- LaAu₄Ga₃ in No. 123, neutral Au interstitial (Auᵢ), 32 atoms/cell: r²SCAN largest shift of a host atom 0.107 Å
- KPbBi in No. 186: GGA-PBEsol energy of formation -0.22 eV per atom
- C15 TaV2 in Fd-3m, Sb substituting for Ta, 1 in 8: GGA-PBEsol substitution energy 0.12 eV
- Co₂PdNi₂ in No. 139: HSE theoretical band gap 0.00 eV
- Zr₂TaSnSe₈, nanosheet: GGA-PBEsol work function 5.38 eV
- HfNi6Sb in P4/mmm: HLE17 density of states within about 0.4 eV of the Fermi level 0.514 states/eV per atom
- SrYAgSe₃ in No. 63, Br replacing Se (Br_Se) (5-fold site), on 1 of 18 sublattice sites: AM05 (remark: doubtful: it includes the strain energy of another functional's geometry) substitution energy 0.74 eV
- HfGe₄SiN₈ in No. 160, neutral vacancy on the Ge sublattice (V_Ge) (6-fold site), 28 atoms/cell: HSE (remark: doubtful: the moment doesn't fit the electron count, so bands are partly filled on this k-mesh) theoretical widest gap near the Fermi level 0.531 eV, theoretical gap between filled and empty levels 0.000 eV, net spin moment of the cell 1.75 μB, largest spin moment on one atom 0.577 μB
- NiAs-type PtSn in P63/mmc, Mn substituting for Pt, 12.5% Mn: r²SCAN+rVV10 density of states within about 0.4 eV of the Fermi level 0.392 states/eV per atom, spin polarisation near the Fermi level -7.13 %, net spin moment of the cell 3.508 μB, largest spin moment on one atom 3.766 μB
- ZrNi5B2 in Immm, (100) surface, 6.7 Å film: GGA-PBEsol surface energy 2.74 J/m²
- MgMn2P2O8F2 in P-1, Sn substituting for P, 1 in 4: GGA-PBEsol net spin moment of the cell 1 μB, largest spin moment on one atom 3.207 μB
- zirconium diselenide (ZrSe₂) in No. 166, nanosheet, 4 ML: HSE06+D3 ionization potential 6.15 eV [expt.: ZrSe2 (P-3m1): ionisation energy 6.12 eV (single crystal, (001) face, photoemission)]
- CrRu₂ in No. 12, (100)-oriented surface, t_film = 13.9 Å: GGA-PBEsol work function 4.56 eV
- HgZnSeTe in Pmn21, (010) surface, 8.7 Å film: GGA-PBEsol electron affinity 4.04 eV
- MgRuGa in No. 107: PET-MAD-S 1.6 (machine-learned potential) volume 15.3 Å³ per atom
- Ba₃Mg₂Zn in No. 123: MACE-MPA-0 (machine-learned potential) bulk modulus 19 GPa
- Ag₄CuZn₅ in No. 123, (101)-oriented surface, t_film = 11.5 Å: r²SCAN density of states within about 0.2 eV of the Fermi level 0.248 states/eV per atom
- Nb3Cr in Fm-3m: r²SCAN+SOC volume 16.3 Å³ per atom
- PtSi in I4/mcm, (101) surface, 8.0 Å film: GGA-PBEsol surface energy 1.59 J/m²
- Sr₂IrO₃ in No. 71, (100)-oriented surface, t_film = 3.6 Å: vdW-DF-cx surface energy 1.35 J/m²
- CaPb₂O₂Cl₂ in No. 12, nanosheet, layer number N = 1: vdW-DF2 hole mass (harmonic mean over directions) 3.528 m_e
- ordered W₀.₂₅Mo₀.₇₅Se₀.₇₅Te₁.₂₅ in No. 1, Br replacing Te (Br_Te) (site 2 of 5), on 1 of 10 sublattice sites: GGA-PBEsol (remark: doubtful: it includes the strain energy of another functional's geometry) substitution energy 0.29 eV
- AgCuF6 in R-3, (11-20) surface, 7.9 Å film: HISS (remark: doubtful: it includes the strain energy of another functional's geometry) surface energy 0.66 J/m²
- Ti₂Ga₃ in No. 83, (100)-oriented surface, t_film = 21.7 Å: r²SCAN surface energy 1.66 J/m²